Simulation summary

DFT-PBEsol predicts that rhombohedral Zn2HfGeO6 [R3] (at 4 GPa) has an atomic volume of 10.3 A^3/atom.
PBE+D3 predicts that trigonal NaPSeTe [P3m1] has an atomic volume of 31.7 A^3/atom.
MACE-MPA-0 (machine-learned potential) gives rhombohedral TaNbCr3Mn [R3m] a second-order elastic constant C44 of 55.56 GPa.
optB86b-vdW gives cubic LaFe4As12 [Im-3] (cell parameters taken from LaFe4P12) (remark: doubtful) a density of states N(E) averaged over approximately E_F ± 0.4 eV of 0.308 states/eV per atom.
DFT (LDA) predicts that trigonal ordered Sn0.25Ge0.75 [P-3m1] (-1.6% biaxial strain parallel to (0001)) has an atomic volume of 23.9 A^3/atom.
DFT-PBEsol gives orthorhombic TiSi3O8 [Cmmm] (cell parameters taken from GeSi3O8) a calculated band gap of 1.75 eV.
PET-OMat-S (machine-learned potential) predicts that Ga4PAs2Sb [Pmm2] has an atomic volume of 24.5 A^3/atom.
DFT-PBEsol gives cubic perovskite CsPbF3 an a-axis length of 4.815 Å, a ρ of 5.909 g/cm^3 and an average nearest-neighbor distance ⟨d_NN⟩ of 2.607 Å. Measurements on it find a = 4.775 Å (diffraction) and a density of 6 g/cm³.
HSE06@PBE gives orthorhombic ordered Ge0.25Si0.75O2 [Pmmm] (at 10 GPa) a calculated direct gap E_g,dir of 6.490 eV.
vdW-DF-cx predicts that NiPS3 [C2/m] (remark: not the ground state; doubtful) has an atomic volume of 17.8 A^3/atom.
DFT-PBE gives monoclinic HfMoO5 [Pm] (at 2.5 GPa) an a-axis length of 6.476 Å, a unit-cell edge length b of 3.750 Å, a unit-cell edge length c of 7.621 Å, a ρ of 6.362 g/cm^3 and an average nearest-neighbor distance ⟨d_NN⟩ of 1.879 Å.
DFT-PBE predicts that TiW2 [Cmmm] (+0.75% biaxial strain in the (001) plane) has a d_max from Ti to its first coordination shell of 3.199 Å and a lattice strain Δd/d_0 of the (001) planes of -0.846 %.
PET-OMAD-S (machine-learned potential) predicts that HfZrC2 [R-3m] (-1% biaxial strain in the (0001) plane) has an E(ε) − E(0) of 3.223 meV atom⁻¹ and a ⟨σ_∥⟩ (tension positive) of -4.274 GPa.
rev-vdW-DF2 gives h-BN [P63/mmc] (-0.5% biaxial strain parallel to (0001)) (remark: doubtful) a reciprocal of the direction-averaged inverse hole effective mass of 1.159 m0.
DFT-PBEsol gives monoclinic ordered LiGa0.5Al0.5O2 [C2/m] (+3% biaxial strain parallel to (010)) a calculated band gap of 4.25 eV.
GW (G0W0@LDA) gives 4H-SnS2 a calculated direct gap E_g,dir of 2.219 eV. Experiment gives SnS2 (P-3m1) a smallest direct gap of 2.88 eV (optical measurement).
DFT-r2SCAN predicts that TiMo3N4 [P2/m] (-0.8% biaxial strain in the (100) plane) has a d_max from N to its first coordination shell of 2.191 Å and a lattice strain Δd/d_0 of the (100) planes of 0.596 %.
rev-vdW-DF2 predicts that monoclinic ordered Ti0.5Zr0.5Te2 [P2/m] (-1.2% [010] uniaxial strain) has a d_max from Ti to its first coordination shell of 2.811 Å and an average lateral strain of 0.286 %.
r2SCAN+D3(BJ) predicts that monoclinic ordered WTaSe3.5Te0.5 [Pm] has a ΔE_f of -0.69 eV/atom.
DFT-PBE predicts that rhombohedral ordered Ba0.5Sr0.5HfO3 [R3m] (remark: doubtful) has a ΔE_f of -3.39 eV/atom.
DFT-PBEsol gives Fe2Co3Pt3 [P-4m2] a density of states N(E) averaged over approximately E_F ± 0.2 eV of 0.837 states/eV per atom, a near-E_F spin polarization of -53.20 % and a largest atomic spin magnetic moment of 3.013 μ_B.
DFT-PBEsol predicts that hexagonal ordered Ta0.25Nb0.75N [P-6m2] (-1.5% [0001] uniaxial strain) has an average lateral strain of 0.277 %.
PET-OMAD-S (machine-learned potential) predicts that trigonal Ge2Si [P-3m1] (remark: without LO-TO splitting) has a highest-frequency Γ mode without LO–TO splitting of 393 1/cm.
DFT-r2SCAN gives tetragonal ordered Ba0.5Ca0.5TiO3 [P4/mmm] (+4.5% biaxial strain parallel to (110)) (remark: doubtful) a reciprocal of the direction-averaged inverse hole effective mass of 1.248 m0.
DFT-PBE predicts that monoclinic LuScTa2O8 [C2] (-3% (001) biaxial strain, out-of-plane dimension fixed) has a reciprocal of the direction-averaged inverse hole effective mass of 2.180 m0 and a ⟨σ_∥⟩ (tension positive) of -12.44 GPa.
SevenNet-l3i5 (machine-learned potential) gives cubic MnSi [Pm-3m] a ΔE_f of -0.42 eV/atom. When MnSi (P213) is measured, the formation enthalpy is -14.48 kcal/mol (298 K).
r2SCAN+SOC predicts that tetragonal PbSrTa2O6 [P4/mmm] (+1.5% biaxial strain parallel to (110)) has a density of states N(E) averaged over approximately E_F ± 0.2 eV of 0.412 states/eV per atom.
MACE-MPA-0 (machine-learned potential) predicts that AlN [P63/mmc] has a total energy per atom referenced to the wurtzite (B4) structure of 275.4 meV atom⁻¹.
SevenNet-0 (machine-learned potential) gives rhombohedral Zn2ScAl3O8 [R-3m] a second-order elastic constant C44 of 68.95 GPa, a ν_VRH of 0.296, a longitudinal acoustic velocity (polycrystalline average) of 7.981 km s⁻¹, a speed of sound (shear waves, polycrystal) of 4.296 km s⁻¹ and a Debye characteristic temperature from elastic data of 655.5 K.
DFT-PBEsol gives tetragonal WAs [I41md] a second-order elastic constant C13 of 171.5 GPa, a second-order elastic constant C33 of 270.1 GPa and a second-order elastic constant C44 of 80.48 GPa.
PET-OMAD-S (machine-learned potential) predicts that monoclinic SnMgSiGeN4 [Cm] (-1% biaxial strain parallel to (001)) has an atomic volume of 12.4 A^3/atom.
DFT-PBEsol gives trigonal ordered Hf0.5Zr0.5N [P3m1] a ρ of 10.67 g/cm^3, an average nearest-neighbor distance ⟨d_NN⟩ of 2.245 Å, an a-axis length of 3.199 Å and a unit-cell edge length c of 15.69 Å.